DFT results

Crystal  Space group  Case  Method  Remark  Result  experimental value
η-AuSn4  #68  under uniaxial strain of -0.8% in the [100] direction  PET-OMAD-S (machine-learned potential)  -  volume 24.7 Å³/atom  unstrained AuSn4 (Aea2): volume = 24.84 Å³/atom (diffraction)
tetragonal CoNi2  #139  (001) biaxial strain, ε∥ = +1%, ε⊥ = 0  GGA-PBEsol  -  lowest optical phonon at the zone centre (negative if imaginary) 187.5 cm⁻¹  -
tetragonal V2In  #139  under uniaxial strain of +1.5% in the [001] direction  r²SCAN  -  phonon-limited resistivity at 300 K 16.8 μΩ cm  -
trigonal TiNbNi2Zn2  #164  -  PET-OMat-S (machine-learned potential)  -  lowest optical phonon at the zone centre (negative if imaginary) 90.11 cm⁻¹  -
hexagonal BaAuCu  #187  -  HSE06  -  density of states within about 0.2 eV of the Fermi level 0.371 states/eV per atom; mean Fermi velocity 5.520 10⁵ m/s; shear modulus (Hill average) 18.88 GPa; Young's modulus (Hill average) 49.34 GPa; elastic constant C11 75.45 GPa; elastic constant C12 40.53 GPa  -
hexagonal HfPtSi  #186  -  HSE12  -  volume 16.8 Å³/atom  HfPtSi (Pnma): volume = 15.91 Å³/atom (diffraction)
monoclinic NaVOCl4  #5  -  rVV10  -  formation energy -1.72 eV/atom  -
monoclinic Sc2InYN4  #10  -  SG4  -  transverse speed of sound in a polycrystal 4.623 km/s; elastic Debye temperature 660.4 K  -
orthorhombic calcium magnesium oxide  #59  biaxial ε∥ = +2.4%, (001) plane  r2SCAN+D3(BJ)-ATM  -  lowest optical phonon at the zone centre (negative if imaginary) -82.07 cm⁻¹; mean electronic relative permittivity 3.379; long-wavelength refractive index (mean over directions) 1.838  -
trigonal Ga5In3P8  #156  -  GGA-PBEsol  doubtful: two programs disagree under PBEsol  formation energy -0.29 eV/atom  -
hexagonal TiGe2C3  #186  -  GGA-PBEsol  -  static dielectric constant 17.2  -
orthorhombic BeSnPAs  #24  -  LDA  -  volume 20.2 Å³/atom  -
tetragonal InGaAl2Sb4  #111  -  GGA-PBEsol  -  volume 30.2 Å³/atom  -
monoclinic CaMgHfZrN4  #10  -  LDA  doubtful  mean electron effective mass 0.27 m_e  -
AgPd2Pt5  Amm2  -  GGA-PBEsol  -  density of states within about 0.4 eV of the Fermi level 1.365 states/eV per atom; shear modulus (Hill average) 62.58 GPa; Young's modulus (Hill average) 172.7 GPa; highest zone-centre vibration of the computed cell 220.3 cm⁻¹; energy of mixing from Ag3Pt5 and Pd3Pt5 in the Amm2 structure -6.710 meV/atom; Poisson's ratio (Hill average) 0.380  -
tetragonal TaVCu6Zn4  #139  external pressure of 15 GPa  SOGGA  -  density of states within about 0.4 eV of the Fermi level 0.452 states/eV per atom  -
tetragonal SrRhSn  #129  -  HSE06  without LO-TO splitting  highest zone-center phonon frequency 195 cm-1  -
tetragonal Nb2Ni4Al3Ge3  #139  -  r²SCAN  -  volume 13.4 Å³/atom  -
cubic LiTaOsSi  #216  -  PET-OMat-S (machine-learned potential)  -  longitudinal speed of sound in a polycrystal 5.280 km/s; transverse speed of sound in a polycrystal 2.893 km/s; elastic Debye temperature 398.2 K  -
orthorhombic PtAu5  #65  (100) biaxial strain, ε∥ = -3.6%, ε⊥ = 0  HSE06  without LO-TO splitting  highest zone-center phonon frequency 187 cm-1  -
BeZnTe2  Pmn21  +1.2% uniaxial strain along [001]  r²SCAN  -  static dielectric constant 9.5  -
rhombohedral CsRb2Na3As2  #166  -  r²SCAN  without LO-TO splitting  highest zone-center phonon frequency 276 cm-1  -
orthorhombic zinc metaborate  #66  -  SevenNet-l3i5 (machine-learned potential)  without LO-TO splitting  highest zone-center phonon frequency 1122 cm-1  -
orthorhombic BaAg2AlSn  #44  -  GGA-PBEsol  -  density of states within about 0.2 eV of the Fermi level 0.502 states/eV per atom; shear modulus (Hill average) 19.63 GPa; Young's modulus (Hill average) 52.82 GPa; Drude plasma energy (mean over directions) 4.340 eV; resistivity times mean free path, ρλ (mean over directions) 20.05 10⁻¹⁶ Ω m²; Poisson's ratio (Hill average) 0.345  -